| formula | space group | system | theory | result | experiment |
|---|---|---|---|---|---|
| aluminum arsenate | Cmmm, orthorhombic | temperature: 300, grain: 20 | Boltzmann equation in PET-MAD, on a structure that the potential relaxed and DFT didn't | off-diagonal share of the lattice thermal conductivity at room temperature in an MLIP-based BTE calculation 0.66 %; relative weight of the four-phonon channel in the scattering of phonons that carry heat, from MLIP-based Boltzmann transport at room temperature 2.9 %; phonon mean free path at 50% cumulative lattice thermal conductivity at room temperature (BTE, machine-learning potential) 65.0 nm; lattice thermal conductivity along the a axis at room temperature from the Boltzmann transport equation with a machine learning interatomic potential 24.57 W/(m K); lattice thermal conductivity κ_b at room temperature from BTE calculations with an ML potential 47.95 W/(m K); lattice thermal conductivity along the c axis at room temperature (BTE, MLIP) 63.06 W/(m K) | - |
| ScCo2Sn | Fm-3m, cubic | - | r²SCAN | maximum atomic magnetic moment μ_max 1.31 Bohr magnetons; net magnetization 0.00 T; magnitude of the spin polarisation P at the Fermi energy 0.00 %; energetic preference for ferromagnetism over the lowest-lying alternative ordering -57 meV per magnetic atom | ordered moment = 0.55 μB (for Co, magnetization at 5 K), saturation moment per atom = 0.255 μB (at 4.2 or 5 K) |
| CuGaAl | F-43m, cubic | - | r²SCAN | intermediate principal plasma energy normalized to the largest 1; total solar absorptance of a smooth, flat surface 28 %; light transmittance τ_v of a layer of thickness 10 nm under daylight illumination 32 %; plasmonic FOM (−Re ε/Im ε) at 633 nm 0.03; R(633 nm) 41 %; absolute reflectance anisotropy between polarizations at 633 nm 0 points | - |
| germanium selenide | Cmc2_1, orthorhombic | - | HSE06 with spin-orbit coupling | minimum direct gap minus fundamental gap from HSE06 with spin-orbit coupling 0.00 eV; E_g(HSE06) − E_g(HSE06+SOC) 0.09 eV | - |